First-principles data

At the r2SCAN meta-GGA level, monoclinic WO3 [P2_1/c] shows a shortest W–neighbor distance in the first coordination shell of 1.774 Å and a longest W–neighbour distance in the first coordination sphere of 2.103 Å.

According to HSEsol, Ag5Pd [P-62m] (on the lattice of Ag5In) has a theoretical E_gap of 0.00 eV.

At the DFT (PBEsol) level, GaAlPAs [R3m] (-1% uniaxial strain along [0001]) (remark: without LO-TO splitting) shows a highest phonon wavenumber at q = 0 (without LO–TO splitting) of 430 cm-1.

According to SevenNet-0 (machine-learned potential), Ti2AlC [R3m] has a volume per atom of 13.9 A^3/atom.

At the r2SCAN meta-GGA level, ZrNbSiC [P63mc] shows a volume per atom of 14.9 A^3/atom.

According to MS2, GaAlPSb [Pmm2] has an electron effective mass of 0.17 m₀.

According to DFT-LDA, fluorite-type NiSi2 (+0.75% biaxial strain in the (110) plane) has a theoretical E_gap of 0.00 eV.

According to SCAN0, InAl2As3 [P3m1] has a theoretical E_gap of 2.46 eV.

According to r2SCAN meta-GGA, Cd2Zn3S2Se3 [R3m] has a volume per atom of 23.7 A^3/atom.

At the HSE06 hybrid DFT level, Y2Zn3Al [Cm] shows an average DOS within approximately ±0.2 eV of the Fermi level of 0.424 states/eV per atom.

According to DFT (PBEsol), C15 NbCr2 [Fd-3m] (+1.2% uniaxial strain along [110]) has a lowest zone-center optical phonon frequency (negative if imaginary) of 191.5 cm-1.

According to r2SCAN meta-GGA, Na2CaO2 [P-3m1] has a theoretical E_gap of 3.50 eV.

At the MACE-MPA-0 (machine-learned potential) level, Rb2MgGeTe4 [I-42m] (+1.6% biaxial strain in the (100) plane, other dimensions held) shows an energy relative to the unstrained structure of 2.101 meV/atom and a mean in-plane stress (negative in compression) of 0.545 GPa.

At the DFT (PBEsol) level, TiCo5 [P-62m] shows a theoretical E_gap of 0.00 eV.

In experiments on LiGaS2 (orthorhombic Pna21), the band gap is 4.15 eV (single crystal, optical absorption). According to r2SCAN meta-GGA, LiGaS2 [I-42d] has a theoretical E_g^dir of 3.627 eV.

At the HSE06 hybrid DFT level, CsCaTlF4 [I4mm] (remark: without LO-TO splitting) shows a highest phonon wavenumber at q = 0 (without LO–TO splitting) of 388 cm-1.

At the r2SCAN meta-GGA level, rhombohedral LaAlO3 [R-3c] (-1.6% uniaxial strain along [0001]) shows an energy relative to the unstrained structure of 3.521 meV/atom and a stress along the uniaxial loading direction (positive for tension) of -6.515 GPa.

At the HSE06 hybrid DFT level, K3Sc3Te5Se [Cm] shows a directional harmonic mean hole mass ⟨1/m_h*⟩⁻¹ of 0.324 m₀, a Hill shear modulus of 20.85 GPa, a Young's modulus E in the Hill approximation of 51.77 GPa, a maximum phonon frequency at Γ (simulation cell) of 253.1 cm-1, an enthalpy of mixing ΔH_mix from the R-3m end members KScSe2 and KScTe2 of 8.664 meV/atom and a ν (Hill average) of 0.242.

According to MACE-MPA-0+D3(BJ) (machine-learned potential), alpha-As2Se3 (remark: doubtful: it relaxed to a cell whose proportions differ from the given one's by over 8%) has a lowest zone-center optical phonon frequency (negative if imaginary) of 10.55 cm-1.

At the HSE06 hybrid DFT level, MgLiCuSnS4 [I-4] shows a density of 3.309 g/cm³, a mean NN distance of 2.375 Å, a length of lattice vector a of 5.565 Å, a lattice parameter c of 11.07 Å, an average bond length from Cu to its 4 closest atoms of 2.344 Å and an average bond length from Li to its 4 closest atoms of 2.413 Å.

According to DFT (PBEsol), Ga2AlBSb4 [P-42m] (remark: without LO-TO splitting) has a highest phonon wavenumber at q = 0 (without LO–TO splitting) of 481 cm-1.

According to DFT (PBEsol), Cs5H4F [R-3m] has a directional harmonic mean hole mass ⟨1/m_h*⟩⁻¹ of 1.007 m₀, a Hill shear modulus of 8.06 GPa, a Young's modulus E in the Hill approximation of 19.82 GPa, an elastic modulus C11 of 22.25 GPa and an elastic modulus C12 of 6.13 GPa.

Experimentally, YInO3 (P63cm) has a highest zone-centre phonon of 611 cm⁻¹ (powder, 295 K, Raman). According to r2SCAN+D3(BJ)-ATM, YInO3 [Pnma] (remark: without LO-TO splitting) has a highest phonon wavenumber at q = 0 (without LO–TO splitting) of 635 cm-1.

At the PET-OMAD-S (machine-learned potential) level, BeScAlSe4 [I-4] shows a lowest zone-center optical phonon frequency (negative if imaginary) of 70.49 cm-1.

Measurements on unstrained Ga2O3 (β, monoclinic, C2/m) find a smallest direct gap of 4.76 eV. At the r2SCANh level, Ga2O3 [R-3] (on the lattice of Al2O3) shows a theoretical E_g^dir of 5.845 eV.

At the PET-OMAD-S (machine-learned potential) level, Pd2AuZn3 [P4/mmm] shows a K_0 of 146 GPa.

At the r2SCAN meta-GGA level, Hf2ZrGa3Al6 [Fmmm] shows a lowest zone-center optical phonon frequency (negative if imaginary) of 70.16 cm-1.

At the r2SCAN meta-GGA level, Ti3MoIr2 [Cmmm] shows a formation enthalpy of -0.82 eV per atom.

According to DFT (PBEsol), MnNi3S4 [P-43m] (-1.5% biaxial strain in the (110) plane) has an average DOS within approximately ±0.2 eV of the Fermi level of 0.541 states/eV per atom, an energy relative to the unstrained structure of 2.879 meV/atom and a mean in-plane stress (negative in compression) of -1.870 GPa.

According to HSE06 hybrid DFT, Mg3BeAs2O [P4/mmm] has a theoretical E_g^dir of 0.328 eV.

According to r2SCAN meta-GGA, 1T-SiTe2 [P-3m1] (+1% uniaxial strain along [11-20]) has an average band velocity magnitude at E_F of 5.085 10⁵ m/s.

According to SevenNet-0 (machine-learned potential), MoNiRu [P-6m2] has a K_0 of 302 GPa.